Simulation summary

* Ti3GeO (Pm-3m): AM05 density of states within about 0.2 eV of the Fermi energy 1.520 states/eV per atom, spin polarization near EF 6.65 %, largest atomic spin magnetic moment 0.230 Bohr magnetons
* CoFe2Ni3 (Amm2): PET-OMat-S (machine-learned potential) mean atomic volume 11.1 Å³/atom
* InAlSe3 (R3m): r2SCAN+D3(BJ) mh* (harmonic average over directions) 0.558 mₑ, arithmetic mean of the Voigt and Reuss shear moduli 18.61 GPa, isotropic Young's modulus in the Voigt–Reuss–Hill (VRH) scheme 47.78 GPa, second-order elastic constant C11 93.42 GPa, second-order elastic constant C12 39.11 GPa
* AlAuHf2 (I4/mmm): r²SCAN mean atomic volume 18.6 Å³/atom
* Zn4NaAs3 (P4/mmm): HSE mean atomic volume 21.1 Å³/atom [observed: Zn4NaAs3 (R-3m): volume 20.61 Å³/atom (200 K, diffraction)]
* orthorhombic germanium monoselenide, +1.5% uniaxial strain along [010]: r²SCAN electron effective mass m* 0.25 mₑ
* AlInO3 (R3c), -0.5% biaxial strain in the (0001) plane: GW (G₀W₀@r2SCAN) computed electronic band gap 4.59 eV
* C12H10Cl2ZnN2O4 (P-1), -1.5% uniaxial strain along [100]: rVV10 (remark: doubtful: the cell isn't fully relaxed) mh* (harmonic average over directions) 1.407 mₑ, E(ε) − E(0) 0.273 meV/atom, uniaxial stress (tension positive) -0.476 GPa